Within HSE06, CsLi2Cl3 in P-4m2 is found to have a B_0 of 21 GPa.
Sc₂TiIn in P4/mmm, No. 123 was studied in LAK, where its density of states within about 0.2 eV of the Fermi energy equals 1.119 states/eV per atom and its average v_F equals 2.993 10⁵ m/s.
A15 Zr₃Au was studied in r²SCAN, where its a equals 5.510 Å, its ρ_calc equals 9.343 g/cc and its nearest-neighbor distance averaged over all atoms equals 2.836 Å. Measurements on it find a = 5.482 Å (A15).
La₃In₃ZrTe₈ in R3̄m, No. 166 was studied in PBEsol, where its heat of formation equals -0.96 eV/atom.
MoSe₂ in P6̄m2, No. 187 (pressure: 2 GPa) was studied in evGW0@PBEsol, where its lowest photon energy hν with α ≥ 10 μm⁻¹ equals 2.149 eV, its reflectivity at 589 nm equals 41.09 %, its refractive index at 589 nm equals 4.539, its 589 nm extinction coefficient equals 0.376, its refractive index at 193 nm equals 1.639 and its 193 nm extinction coefficient equals 2.546. In the lab, MoSe2 (2H, P63/mmc) at ambient pressure shows a refractive index of 4.8 (at 630 nm, Kramers-Kronig reflectivity).
MnCoSi in I4mm, No. 107 (in the unit cell of MnCoGe) was studied in PBEsol, where its B_0 equals 126 GPa.
Within r²SCAN+D3(BJ), VSSe in Cm, No. 8 (ferromagnetic order) is found to have an a of 12.52 Å, a unit-cell parameter b of 3.248 Å, a c of 9.691 Å, a ρ_calc of 4.762 g/cc, a nearest-neighbor distance averaged over all atoms of 2.392 Å and a β (conventional cell) of 120.7 degrees.
An isolated sheet of BiSbTe₃ was studied in HSE06@PBE, where its E_vac − E_VBM equals 5.30 eV.
KTlInF₇ in Imma, No. 74 (Imm2-type order, 0% pairs of dissimilar atoms) was studied in HSE06+BSE, where its binding energy E_b of the lowest-energy direct exciton equals 1.095 eV, its energy of the lowest optically active exciton equals 3.649 eV and its index of refraction n at a wavelength of 589 nm accounting for electron-hole attraction equals 1.630.
Within AM05+SOC, UWB₄ in Cmmm, No. 65 is found to have a net magnetization of 0.06 μB/atom.
Within HSE06+D3, H6SeSBr2 in R3m (remark: doubtful) is found to have a harmonic mean of the directional hole effective masses of 0.808 m_e.
HfV2SnS8 in P2/m (no spin) was studied in rev-vdW-DF2, where its density of states within about 0.4 eV of the Fermi energy equals 0.664 states/eV per atom.
Within SCAN, HfTa2VO8 in C222 is found to have a computed band-gap energy of 0.00 eV.
Within SevenNet-0 (machine-learned potential), InAl₇As₇P in Cm, No. 8 ((100) plane strained biaxially by -1.5%) is found to have a strain energy E_s of 4.560 meV atom⁻¹ and a mean biaxial stress (tension positive) of -2.080 GPa.
Within LDA, Co₅Pd₃ in R3m, No. 160 (spin polarisation off) is found to have a computed band-gap energy of 0.00 eV.
Pt₇Co in Fm3̄m, No. 225 was studied in HSE06 (remark: doubtful), where its heat of formation equals -0.25 eV/atom.
TaCu in R-3m was studied in r²SCAN, where its lowest zone-centre optic mode frequency (negative when imaginary) equals 95.86 cm-1.
MnFePdNi₅ in Amm2, No. 38 was studied in HSE06, where its computed band-gap energy equals 0.00 eV.
rock-salt CdTe in Fm3̄m, No. 225 (+1.5% biaxial (111) strain at constant perpendicular cell length) was studied in r²SCAN, where its density of states within about 0.2 eV of the Fermi energy equals 0.425 states/eV per atom, its average v_F equals 4.881 10⁵ m/s, its strain energy E_s equals 3.856 meV atom⁻¹ and its mean biaxial stress (tension positive) equals 1.689 GPa.
SnSeTe in I2₁2₁2₁, No. 24 was studied in LDA, where its computed minimum vertical band gap equals 1.051 eV.
Ruddlesden-Popper Sr₂SnO₄ in I4/mmm, No. 139 (uniaxial strain ∥ [110]: -3%) was studied in PBEsol, where its computed minimum vertical band gap equals 3.341 eV. Experiment gives unstrained Sr2SnO4 (Cmce) an optical gap of 4.6 eV (roughly, at an unstated temperature, by optical absorption).
B7N5P2 in R3m (-1.5% biaxial strain in the (11-20) plane) was studied in PBEsol, where its density of states within about 0.4 eV of the Fermi energy equals 0.070 states/eV per atom, its strain energy E_s equals 8.175 meV atom⁻¹ and its mean biaxial stress (tension positive) equals -11.76 GPa.
Within r²SCAN, La2Ir4GaPb3 in P-4m2 is found to have a density of states within about 0.2 eV of the Fermi energy of 0.576 states/eV per atom.
Within LDA, ScGeSbSe4 in R3m (+0.8% biaxial strain in the (0001) plane) is found to have a density of states within about 0.2 eV of the Fermi energy of 0.082 states/eV per atom, a strain energy E_s of 0.848 meV atom⁻¹ and a mean biaxial stress (tension positive) of 0.812 GPa.